Formula; Space group; Case; Method; Remark; Result; observed
cubic Li; Im3̄m, #229; +2.4% [001] uniaxial strain, lateral dimensions fixed; rev-vdW-DF2; -; "average DOS within approximately ±0.2 eV of the Fermi level 0.487 states/eV per atom; average Fermi velocity 8.311 10⁵ m/s; strain-induced change in total energy 0.020 meV atom⁻¹; uniaxial tensile stress (negative in compression) 0.288 GPa"; -
tetragonal InGaAl₂Sb₄; P4̄2m, #111; -; r2SCAN meta-GGA; -; hole effective mass (harmonic mean over directions) 0.133 m_e; -
tetragonal ZrAgIn₂; P4/mmm, #123; -; TM; -; average volume per atom 20.3 Å³ per atom; -
tetragonal ordered Cd₀.₂₅Hg₀.₇₅Te; P4̄m2, #115; -; revTPSS; -; average volume per atom 35.5 Å³ per atom; -
cubic Al₈AsN₇; F4̄3m, #216; -; optB86b-vdW; doubtful: it includes the strain energy of another functional's geometry; formation energy -1.20 eV/atom; -
rhombohedral BeMg₃S₃Se; R3m, #160; -; r2SCAN meta-GGA; -; hole effective mass (harmonic mean over directions) 0.656 m_e; -
cubic AgInC₄N₄; P4̄3m, #215; -; DFT (PBEsol); -; "shear modulus (VRH average) 2.28 GPa; Young's modulus E in the Hill approximation 6.68 GPa; second-order elastic constant C11 34.32 GPa; second-order elastic constant C12 31.66 GPa; second-order elastic constant C44 3.27 GPa"; -
tetragonal Si₂GeC; P4̄m2, #115; -; HSE12s; -; average volume per atom 15.0 Å³ per atom; -
BSiSbN4; R3; -; TM; -; hole effective mass (harmonic mean over directions) 1.536 m_e; -
orthorhombic ordered BaSe₀.₂₅Te₀.₇₅; Cmmm, #65; (001) in-plane biaxial strain of -0.8%; r2SCAN meta-GGA; without LO-TO splitting; highest Γ-point phonon frequency 123 cm-1; -
In3VO4; Imm2; -; r2SCAN meta-GGA; -; formation energy -1.64 eV/atom; -
rhombohedral ordered In₀.₅Al₀.₅N; R3m, #160; (101̄0) in-plane biaxial strain of +1.6%; DFT (PBEsol); -; "lowest zone-centre optic mode frequency (negative when imaginary) 137.5 cm-1; average lattice thermal conductivity at 300 K 72.16 W/(m K); phonon thermal conductivity perpendicular to the c-axis at 300 K 80.48 W/(m K); lattice thermal conductivity parallel to c (300 K) 55.52 W/(m K); lattice thermal conductivity (κxx + κyy + κzz)/3 at 300 K with one isotope per element 72.84 W/(m K)"; -
Cd6SeTe5; R3; -; HSE06 hybrid DFT; doubtful: it includes the strain energy of another functional's geometry; formation energy -0.61 eV/atom; -
W2PtAg; Amm2; -; DFT (PBEsol); -; average volume per atom 15.5 Å³ per atom; -
orthorhombic ordered GaP₀.₆As₀.₄; Imm2, #44; -; HISS; -; calculated Eg^dir 2.381 eV; GaP0.6As0.4 (alloy, F-43m): smallest direct gap = 2.16 eV (polycrystal, 1e+17 carriers per cm³, 300 K, electroreflectance)
Y4Te3S4; C2/m; +2.4% shear strain between [100] and [010]; LAK; -; calculated E_gap 1.87 eV; -
TaWMoAs3; R3; on the lattice of TaWMoP3; LAK; -; calculated E_gap 0.00 eV; -
monoclinic ordered LiTe₀.₅S₁.₅; Cc, #9; -; r2SCAN meta-GGA; "doubtful: it relaxed to a cell whose proportions differ from the given one's by over 8%; without LO-TO splitting"; highest Γ-point phonon frequency 369 cm-1; LiTe0.5S1.5 (P21/c): highest zone-centre phonon = 364 cm⁻¹ (powder, FT-Raman spectroscopy)
orthorhombic Hf₃Au₆Zn₂Ga; Immm, #71; -; DFT (PBEsol); -; bulk elastic modulus 156 GPa; -
triclinic C₂BrNO; P1̄, #2; under an applied pressure of 3 GPa; DD-PBE0; -; calculated Eg^dir 5.432 eV; -
Cd2GaPN4; Pmn21; -; r2SCAN meta-GGA; -; calculated Eg^dir 1.096 eV; -
trigonal CdSn₂Se₂Te; P3m1, #156; -; r2SCAN meta-GGA; -; "density 6.374 g/cm³; mean nearest-neighbour distance 2.961 angstrom; a-axis lattice constant 4.288 angstrom; lattice parameter c 10.40 angstrom; average Cd-site bond length (6 nearest neighbors) 2.970 angstrom"; -
SrN6; Fddd; at 2.5 GPa; HSE06 hybrid DFT; -; "a-axis lattice constant 6.052 angstrom; cell parameter along the b axis 11.48 angstrom; lattice parameter c 11.54 angstrom; density 2.843 g/cm³; mean nearest-neighbour distance 1.373 angstrom; minimum first-shell distance around Sr 2.638 angstrom"; "SrN6 (Fddd) at ambient pressure: density = 2.73 g/cm³; SrN6 (Fddd): a = 6.12, b = 11.546, c = 11.826 Å (single crystal, single-crystal X-ray diffraction, on the paper's own axes)"
orthorhombic AgBiOTe; Cmme, #67; under an applied pressure of 1.5 GPa; r2SCAN meta-GGA; -; lowest zone-centre optic mode frequency (negative when imaginary) -29.57 cm-1; -
orthorhombic AgCu₂AsSe₄; Pmn2₁, #31; -; DFT-LDA; doubtful: it includes the strain energy of another functional's geometry; formation energy -0.08 eV/atom; -
CaTiPt2Sn; I-4m2; -; OFR2; -; formation energy -0.82 eV/atom; -
L12 TiPt₃; Pm3̄m, #221; under an applied pressure of 4 GPa; r2SCAN meta-GGA; -; "average DOS within approximately ±0.2 eV of the Fermi level 0.351 states/eV per atom; average Fermi velocity 2.876 10⁵ m/s"; -
monoclinic Sr₃NF₃; P2₁/m, #11; -; DFT (PBEsol); -; static k value 13.1; -
ZrCuAg2; I-4m2; -; PET-OMAD-S (machine-learned potential); without LO-TO splitting; highest Γ-point phonon frequency 194 cm-1; -
monoclinic Ca₂LuWO₆; C2/m, #12; -; DFT (PBEsol); -; lowest zone-centre optic mode frequency (negative when imaginary) 93.50 cm-1; -
TiAs2O6Cl2; P-3; -; r²SCAN+D3(BJ); -; calculated E_gap 3.60 eV; -
tetragonal LiInS₂; I4₁/amd, #141; -; DFT-LDA; -; calculated E_gap 0.84 eV; LiInS2 (orthorhombic, Pna21): band gap = 3.57 eV